Formula & Space group & Case & Method & Average volume per atom [Å^3/atom] & measured \\
\hline
B2CuIr7Lu3 & No. 5 & nonmagnetic calculation & DFT (r2SCAN) & 14.9 & - \\
Tl$_2$MnPdF$_6$ & Fm$\bar{3}$m & - & r2SCAN+U & 15.5 & - \\
LaAlSi & I4$_1$md & - & DFT (PBE) & 22.9 & - \\
Nb2InC MAX phase & P63/mmc & - & DFT (r2SCAN) & 15.8 & - \\
FeBe$_3$ & Pmmn & - & DFT (r2SCAN) & 8.3 & - \\
PbZn$_2$O$_4$ & Cmmm & - & DFT (r2SCAN) & 12.3 & - \\
Mn$_4$Al & P2$_1$/m & - & DFT (r2SCAN) & 14.5 & - \\
CaBeF$_4$ & I4$_1$/a & - & DFT (PBE) & 11.3 & - \\
Sc2Ni2Sn & P4/mbm & - & DFT (r2SCAN) & 16.8 & volume = 17.00 Å³/atom (diffraction) \\
PdPtBr$_4$ & P$\bar{1}$ & - & HSE06+D3 & 24.7 & - \\
CaNp$_2$B$_6$ & P6/mmm & - & DFT (r2SCAN) & 12.0 & - \\
Ca$_6$Nb$_2$S$_{11}$ & P$\bar{3}$ & - & DFT (r2SCAN) & 28.5 & - \\